| Crystal | Space group | Case | experiment | Theory | Remark | Result |
|---|---|---|---|---|---|---|
| RbScRu2O6 | I-42m | - | - | WC | - | mean density of states in a window of roughly ±0.2 eV centred on E$_{F}$ 0.648 states/eV per atom |
| GaAlNP | Pmm2 | - | - | AM05 | doubtful | mean density of states in a window of roughly ±0.2 eV centred on E$_{F}$ 0.046 states/eV per atom |
| ordered SrSnSe$_{1.5}$Te$_{1.5}$ | Cm | - | - | PBE | - | mean density of states in a window of roughly ±0.2 eV centred on E$_{F}$ 0.123 states/eV per atom |
| Zr$_{3}$CN | R3c | under biaxial strain of +3.6% in the (0001) plane, other dimensions fixed | - | LDA | - | mean density of states in a window of roughly ±0.2 eV centred on E$_{F}$ 0.797 states/eV per atom; elastic strain energy 53.69 meV per atom; mean biaxial stress (tension positive) 15.35 GPa |
| tetragonal GeN$_{4}$Si$_{2}$Zn | I$\bar{4}$, #82 | uniaxial strain ε = -3% along [001] | - | optB88-vdW | doubtful | mean density of states in a window of roughly ±0.2 eV centred on E$_{F}$ 0.050 states/eV per atom |
| HfMoN$_{2}$ | P$\bar{6}$m2 | - | - | r2SCAN | - | mean density of states in a window of roughly ±0.2 eV centred on E$_{F}$ 0.385 states/eV per atom; average Fermi velocity 4.673 10⁵ m/s |
| In2NAs | R3m | - | - | PBEsol | - | mean density of states in a window of roughly ±0.2 eV centred on E$_{F}$ 0.186 states/eV per atom; average Fermi velocity 3.812 10⁵ m/s |
| α-tungsten diphosphide | - | +2% uniaxial strain parallel to [001] | - | PBEsol | - | mean density of states in a window of roughly ±0.2 eV centred on E$_{F}$ 0.245 states/eV per atom; elastic strain energy 5.425 meV per atom; longitudinal stress in uniaxial tension (+) or compression (−) 6.088 GPa |
| MnFe$_{2}$ | P$\bar{3}$m1 | -3% (0001) biaxial strain | - | r2SCAN | - | mean density of states in a window of roughly ±0.2 eV centred on E$_{F}$ 0.836 states/eV per atom; spin polarization near E$_{F}$ 50.68 %; maximum site-projected spin moment 2.416 Bohr magnetons |
| VRuNiSi | I$\bar{4}$m2 | P = 16 GPa | - | rev-vdW-DF2 | - | mean density of states in a window of roughly ±0.2 eV centred on E$_{F}$ 0.979 states/eV per atom; average Fermi velocity 2.096 10⁵ m/s; spin polarization near E$_{F}$ -16.51 %; maximum site-projected spin moment 0.625 Bohr magnetons |
| B27 iron monoboride | - | -1.6% (001) biaxial strain | unstrained FeB (Pnma): ordered moment 1.1 μB (for Fe, 4 K, magnetisation) | PBEsol | - | mean density of states in a window of roughly ±0.2 eV centred on E$_{F}$ 0.785 states/eV per atom; spin polarization near E$_{F}$ -75.65 %; maximum site-projected spin moment 1.160 Bohr magnetons; elastic strain energy 7.094 meV per atom; mean biaxial stress (tension positive) -8.839 GPa |
| ordered Ba$_{0.5}$Sr$_{0.5}$TaO$_{3}$ | P4/mmm | - | - | r2SCAN | doubtful | mean density of states in a window of roughly ±0.2 eV centred on E$_{F}$ 0.240 states/eV per atom |
| hcp Ta | P63/mmc | - | - | r2SCAN | - | mean density of states in a window of roughly ±0.2 eV centred on E$_{F}$ 1.241 states/eV per atom; average Fermi velocity 4.966 10⁵ m/s |
| VSi$_{3}$ | Pm$\bar{3}$n | - | - | PBEsol | - | mean density of states in a window of roughly ±0.2 eV centred on E$_{F}$ 0.601 states/eV per atom; maximum site-projected spin moment 1.038 Bohr magnetons |
| Hf$_{2}$TaS$_{3}$Se$_{3}$ | P3m1 | -2.4% (0001) biaxial strain | - | PBE+rVV10L | - | mean density of states in a window of roughly ±0.2 eV centred on E$_{F}$ 0.298 states/eV per atom |
| Mo$_{2}$Co | Fm$\bar{3}$m | P = 16 GPa | - | PBE | - | mean density of states in a window of roughly ±0.2 eV centred on E$_{F}$ 1.160 states/eV per atom |